Calculated properties

| compound | symmetry | system | theory | calculated minimum direct band gap [eV] | measured |
|---|---|---|---|---|---|
| chalcopyrite manganese germanium phosphide | - | - | PBE0 | 3.07 | - |
| Ga$_{4}$SnSe$_{7}$ | #7 | after r2SCAN+rVV10 structural relaxation | B3LYP | 3.00 | band gap 2.55 eV |
| orthorhombic CaCl2 | Pnnm | - | HSEsol | 6.93 | band gap 10.5 eV (single crystal, XPS and quantum yield) |
| tetragonal TlInSe2 | I4/mcm | - | MS2 | 0.75 | smallest direct gap 1.36 eV (TlSe type, single crystal, forbidden direct transition fit, optical absorption) |
| P-phase sodium metaniobate | - | r2SCAN-optimized structure | G0W0 from r2SCAN, plus r2SCAN's shift by spin-orbit coupling | 4.17 | smallest direct gap 4.45 eV (295 K, spectroscopic ellipsometry) |
| tetragonal AISe | - | - | PBE0 | 1.56 | band gap 1.24 eV (chalcopyrite, direct) |
| CaSiN$_{2}$ (calcium silicon nitride) | #61 | r2SCAN-optimized structure | r2SCANh | 4.73 | optical gap 4.5 eV (at an unstated temperature, by diffuse reflectance) |
| CsTa3O6(SeO3)2 | P-3m1 | geometry optimized with r2SCAN | G0W0 from r2SCAN | 4.76 | - |
| CoGa$_{2}$O$_{4}$ (cobalt gallate) | #74 | using the r2SCAN+U-optimized structure | HLE17 | 1.66 | - |
| La$_{2}$Ti$_{2}$O$_{7}$ (lanthanum dititanate) | #4 | - | r2SCANh | 4.24 | band gap 3.8 eV (monoclinic perovskite) |
| 1T-platinum disulphide | - | after r2SCAN+rVV10 structural relaxation | CAM-B3LYP | 4.19 | - |
| LaCuOTe (lanthanum copper oxytelluride) | #129 | r2SCAN-optimized structure | DD-RSH-CAM with spin-orbit coupling | 2.41 | band gap 2.3 eV (ZrCuSiAs type, direct) |
| AgSbO$_{3}$ (silver metaantimonate) | #227 | - | PBE0 | 2.89 | band gap 2.3 eV (powder, spectroscopic ellipsometry) |
| Tl3VS4 | I-43m | on the r2SCAN+rVV10 structure | G0W0 from HSE06 | 2.98 | optical gap 1.8 eV (optical transmittance edge) |
| La$_{2}$O$_{2}$Te (lanthanum oxytelluride) | #139 | - | HSEsol | 3.02 | - |
| BaSn$_{2}$S$_{5}$ | #56 | - | r2SCAN+D3 | 2.08 | - |
| Pb$_{3}$Bi(PO$_{4}$)$_{3}$ | #9 | r2SCAN-optimized structure | r2SCAN0 | 6.16 | - |
| thenardite (disodium sulfate) | - | - | BLYP | 4.89 | - |
| NaInSe$_{2}$ | #166 | r2SCAN-optimized structure | r2SCAN0 | 3.06 | - |
| Mn$_{3}$Ta$_{2}$O$_{8}$ | #88 | - | r2SCAN+D4 | 2.28 | - |
| LiAl(PO4)(OH) | P-1 | - | HSE06+D3 | 8.19 | - |
| barite-type perchlorate of potash | - | - | HSEsol | 8.16 | band gap 6.0 eV (approximate value) |
| NaAsSe$_{2}$ | #61 | - | r2SCANh | 1.82 | NaAsSe2 (gamma, monoclinic Pc): band gap 1.87 eV (powder, 300 K, diffuse reflectance) |
| bunsenite (nickelous oxide) | - | using the r2SCAN+U-optimized structure | CAM-B3LYP | 8.14 | NiO (R-3m): band gap 4.0 eV (powder, O K-edge x-ray emission and absorption) |